Simulation summary

[MACE-MPA-0 (machine-learned potential)] Ru3Rh2Co5 (No. 156): bulk modulus B0 = 234 GPa
[PBEsol] KMgCl3 (No. 127): theoretical maximum bandgap in the neighbourhood of the Fermi energy = 4.541 eV, theoretical gap between the highest occupied and lowest unoccupied levels = 4.541 eV
[PBEsol] Cs2CrHg2Br4 (No. 139): maximum atom-resolved spin moment = 3.460 μB
[PBEsol] 4H-Ag (P63/mmc), Cu substituting for Ag (site 2 of 2), 1 in 36: ΔE_sub = 0.37 eV
[HSE06] Lu2Si2O7 (C2/m), Rh substituting for Si, 1 in 6: theoretical maximum bandgap in the neighbourhood of the Fermi energy = 2.588 eV, theoretical gap between the highest occupied and lowest unoccupied levels = 2.588 eV, total spin magnetic moment of the cell = 1 μB, maximum atom-resolved spin moment = 0.519 μB; vs observed: undoped Lu2Si2O7 (C2/m): optical gap = 7.15 eV (10 K, exciton peak in synchrotron VUV luminescence excitation)
[PBEsol] Mg2Ga3AlO8 (No. 160), neutral O vacancy (next to 1 Al and 3 Ga), 28-atom simulation cell, with respect to the elemental phases: formation energy E_f = 5.76 eV
[PBEsol] CaMg5AlGa (No. 15) (remark: doubtful: the cell and its end members may not have kept one structure): mixing enthalpy with respect to Immm CaMg5Ga2 and Immm CaMg5Al2 = 10.29 meV per atom
[r2SCAN+rVV10] Ca2FeSbO6 (No. 14), neutral Sb antisite on the Fe site, 40-atom simulation cell, with respect to the elemental phases (remark: not the ground state; doubtful: it includes the strain energy of another functional's geometry): formation energy E_f = 1.82 eV